DFT results

| crystal | symmetry | case | experiment | functional | remark | result |
|---|---|---|---|---|---|---|
| Bi4O4STe | Cmmm, orthorhombic | - | - | r²SCAN | - | directionally averaged hole effective mass (harmonic mean) 0.483 m0; highest phonon frequency at q = 0 for the cell used in the calculation 468.2 cm-1 |
| Cd2PbRb2Se4 | C2/m, monoclinic | - | - | PET-OMat-S+D3(BJ) (machine-learned potential) | without LO-TO splitting | highest-frequency Γ mode without LO–TO splitting 198 cm-1 |
| MoTi4 | I4/m, tetragonal | - | - | AM05 | - | calculated E_g 0.00 eV |
| wurtzite BeTe | - | - | - | PET-OMat-S (machine-learned potential) | - | average volume per atom 22.7 Å³/atom |
| BrCl2FPdRb2 | Amm2, orthorhombic | - | - | PBEsol | - | static relative permittivity 5.5 |
| CaCdSi | P63/mmc | - | - | r²SCAN | - | average volume per atom 23.5 Å³/atom |
| Al2MgSe4 | R-3m, rhombohedral | - | - | PET-OMat-S+D3(BJ) (machine-learned potential) | - | min. optical phonon freq. at Γ (imag. as negative) 40.54 cm-1 |
| Cd5S2Se3 | Imm2 | - | - | PET-MAD-S 1.6 (machine-learned potential) | without LO-TO splitting | highest-frequency Γ mode without LO–TO splitting 282 cm-1 |
| S2Si | Pna21, orthorhombic | under biaxial strain of +1.5% in the (001) plane, other dimensions fixed | - | HSE06 | - | min. optical phonon freq. at Γ (imag. as negative) 87.31 cm-1 |
| MgMoO6RaSr | F-43m, cubic | - | - | HSE06 | - | average volume per atom 13.1 Å³/atom |
| La2NCl | R-3m | on the lattice of La2CCl | - | LDA (VWN) | - | D(E) averaged from about 0.2 eV below to about 0.2 eV above E_F 0.338 states/eV per atom; average band velocity magnitude at E_F 3.383 10⁵ m/s |
| GeSn | P-6m2, hexagonal | -2% axial strain in the [0001] direction | - | PBEsol | - | average volume per atom 28.1 Å³/atom |
| Co2Ti2Y | Fmmm, orthorhombic | - | - | r²SCAN | - | calculated E_g 0.00 eV |
| As2BrHSr4 | R-3m, rhombohedral | - | - | PBEsol | - | formation energy -1.23 eV/atom |
| Cl6RaSn | R-3, rhombohedral | - | - | r2SCAN+SOC | - | average volume per atom 27.4 Å³/atom |
| MgN2Ti | Pmmn, orthorhombic | - | - | HSE06 | - | calculated E_g 1.90 eV |
| Pt2Si2Zn | C2/m, monoclinic | - | - | MACE-MPA-0 (machine-learned potential) | - | average volume per atom 16.3 Å³/atom |
| CdSSeTeZn2 | Cm, monoclinic | - | - | DD-RSH-CAM | - | calculated E_g 1.85 eV |
| SbN9 | R-3 | at 6 GPa | - | HSE06+D3(BJ) | - | calculated E_g 3.09 eV |
| FHO | P212121, orthorhombic | at 1 GPa | - | rVV10 | without LO-TO splitting | highest-frequency Γ mode without LO–TO splitting 3238 cm-1 |
| Al5As4Sb | I-4 | +1.6% uniaxial strain along [001], other dimensions held | - | r²SCAN | - | elastic strain energy 2.087 meV atom⁻¹; uniaxial tensile stress (negative in compression) 1.737 GPa |
| CaIn2Zn3 | P4/mmm, tetragonal | - | - | rMS-RPBEl | - | calculated E_g 0.00 eV |
| La2P2PdPt | P-6m2, hexagonal | ε_biax = +1% in the (0001) plane | - | HSE06 | without LO-TO splitting | highest-frequency Γ mode without LO–TO splitting 265 cm-1 |
| PbPdTi6 | Pm-3, cubic | - | - | PBEsol | - | formation energy -0.24 eV/atom |
| Ba2O5Sc2 | C2/m, monoclinic | - | - | r²SCAN | - | min. optical phonon freq. at Γ (imag. as negative) 83.38 cm-1 |
| V2ZnN | P63/mmc | - | - | MACE-MPA-0 (machine-learned potential) | - | average volume per atom 11.6 Å³/atom |
| alpha-B | - | +0.75% axial strain in the [11-20] direction | - | PBEsol | without LO-TO splitting | highest-frequency Γ mode without LO–TO splitting 1177 cm-1 |
| Cd4HgS4Se | R3m | - | - | HSE06 | - | calculated E_g 1.06 eV |
| BiTeV | Pmn21, orthorhombic | - | - | LDA | not the ground state | net magnetization 0.62 μ_B/atom |
| NaCdPO4 | I-4 | - | NaCdPO4 (Pna21): volume = 12.71 Å³/atom (diffraction) | PBEsol | - | average volume per atom 15.5 Å³/atom |
| rutile GeO2 | P42/mnm, tetragonal | +1% axial strain in the [110] direction | unstrained GeO2 (rutile, P42/mnm): band gap = 4.68 eV (10 K, optical absorption) | HSE06 | - | calculated minimum direct band gap 3.713 eV |
| GaInSb2 | P3m1, trigonal | - | - | AM05 | - | average volume per atom 31.8 Å³/atom |